First-principles data

We ran PBE+D3(BJ) on a freestanding sheet of ZrTiSe4 [P2/m] (1-layer) and found that its computed VBM–CBM gap is 0.00 eV.

When GaScIn2N4 [P1] is calculated with PBE, the computed VBM–CBM gap is 1.08 eV.

When InGaN2 (11-20) [P3m1] (t_film = 5.0 Å) is calculated with HSE06@PBE, the computed VBM–CBM gap is 1.62 eV. Experiment gives In0.5Ga0.5N (alloy, wurtzite, P63mc) a band gap of 1.75 eV (film, 295 K, optical absorption).

We ran PBEsol on the (10-10) surface of Sn3SeTe2 [P-3m1] (7.6 Å film) and found that its ionization energy is 4.85 eV.

We ran optB86b-vdW on Ga substituting for Ti (site 2 of 3) in Ba2SrTi3O9 [P4mm] (1 in 6) (remark: doubtful: the moment doesn't fit the electron count, so bands are partly filled on this k-mesh) and found that its computed largest eigenvalue gap in the neighborhood of the Fermi level is 1.763 eV and its computed energy separation between the highest filled and lowest empty states is 0.000 eV.

When the (100) surface of stishovite (SiO2) [P42/mnm] (8.5 Å film) is calculated with PBE+D3 (remark: doubtful: it includes the strain energy of another functional's geometry), the E_surf is 1.32 J m-2. In experiments on SiO2 (phase not stated), the mean surface energy is 0.287 J/m².

When a substitutional Br impurity in trigonal Se (site fraction 1/27) is calculated with r²SCAN+D4, the computed largest eigenvalue gap in the neighborhood of the Fermi level is 0.497 eV and the computed energy separation between the highest filled and lowest empty states is 0.000 eV. Experiment gives undoped Se (hexagonal selenium, P3121) a band gap of 1.8 eV (quoted experimental value).

When a sheet of SrPbPI [R3m] (2 layers) is calculated with rev-vdW-DF2 (remark: doubtful), the vacuum work function is 6.16 eV.

When Zn4Se2TeS (100) [I-42m] (t_film = 5.7 Å) is calculated with PBEsol, the E_surf is 0.34 J m-2.

We ran SevenNet-l3i5 (machine-learned potential) on In2GaNAs2 [Imm2] and found that its average volume per atom is 21.8 A^3/atom.

We ran MACE-MPA-0 (machine-learned potential) on C substituting for N in TaN [P-62m] (1 in 18) and found that its ΔE_sub is 1.65 eV.

When the (110) surface of alpha-Bi2Pd [C2/m] (8.2 Å film) is calculated with PBEsol, the DOS within ~0.2 eV of EF is 0.488 states/eV per atom.

We ran HSE06@PBE on a sheet of Sn2SSe [Pmc21] (3 layers) and found that its computed VBM–CBM gap is 1.24 eV.

When TaTi (110) [Pm-3m] (t_film = 6.9 Å) is calculated with MACE-MPA-0 (machine-learned potential), the E_surf is 1.79 J m-2.

We ran LDA on Al5PAs3Sb (11-20) [R3m] (t_film = 8.1 Å) and found that its computed VBM–CBM gap is 0.87 eV.

When NiVTe4 [P21/m] is calculated with PBEsol, the minimum atomic pair distance r_min is 2.529 Å.

We ran r²SCAN on MgSn2SSe2 [P-3m1] and found that its lattice constant a is 4.088 Å and its c-axis length is 10.08 Å.

When MgCuZnO3 (11-20) [P3m1] (t_film = 6.4 Å) is calculated with PBEsol, the average nearest-neighbor distance is 1.877 Å, the slab thickness d between the centres of the outermost atoms is 4.950 Å and the minimum atomic pair distance r_min is 1.813 Å.

We ran PBEsol on Zn6SeTe5 [C2] and found that its computed VBM–CBM gap is 1.14 eV.

We ran PBE on Zn substituting for Ga in Li2GaAlO4 [C2/m] (1 in 4) and found that its total spin magnetic moment of the cell is 1 μB and its maximum local spin moment is 0.133 μB.

We ran PBEsol on the (11-20) surface of PdTeSe [P3m1] (5.8 Å film) and found that its computed VBM–CBM gap is 0.00 eV.

When TaVNb4N6 [P-62m] is calculated with PBE, the computed VBM–CBM gap is 0.00 eV.

When LiGaTe2 (11-20) [R3m] (t_film = 6.5 Å) is calculated with PBEsol, the average nearest-neighbor distance is 2.562 Å, the slab thickness d between the centres of the outermost atoms is 5.216 Å and the minimum atomic pair distance r_min is 2.464 Å.

When Cs4NaLiGa2Cl12 [R3m] is calculated with PBE, the enthalpy of formation is -1.85 eV atom⁻¹.

We ran PBE+D3(BJ) on N replacing S in TaSTe [P-6m2] (doped with 25% nitrogen) and found that its DOS within ~0.4 eV of EF is 0.684 states/eV per atom.

When Cu replacing Be in CsCl-type BeCo (site fraction 1/16) is calculated with PBEsol (remark: doubtful), the total spin magnetic moment of the cell is 7.049 μB.

We ran MACE-MPA-0 (machine-learned potential) on La2Ni2Ga3Al (100) [Cmmm] (t_film = 6.4 Å) and found that its E_surf is 1.11 J m-2.

We ran HSE06@PBE on the (0001) surface of hexagonal diamond Si [P63/mmc] (9.5 Å film, hydrogen-capped) and found that its computed VBM–CBM gap is 1.49 eV. In experiments on bulk Si (4-layer polytype, P63/mmc), the band gap is 1.2 eV (optical transmission).

When the (001) surface of GeSiO4 [P21/c] (4.7 Å film) is calculated with SCAN, the conduction band minimum below the vacuum level is 5.81 eV.

We ran PBEsol on Ta2CuAl (110) [Pmmm] (t_film = 9.2 Å) and found that its DOS within ~0.2 eV of EF is 0.795 states/eV per atom.

When a sheet of WMoSe4 [Pmmn] (1 layer) is calculated with HSEsol, the computed smallest direct gap is 2.070 eV. In experiments on bulk WMoSe4 (alloy, P63/mmc), the smallest direct gap is 1.56 eV (optical absorption at room temperature).

When Ba4AlFeNb2O12 [Amm2] is calculated with RPBE, the net magnetic moment μ is 0.25 μ_B/atom.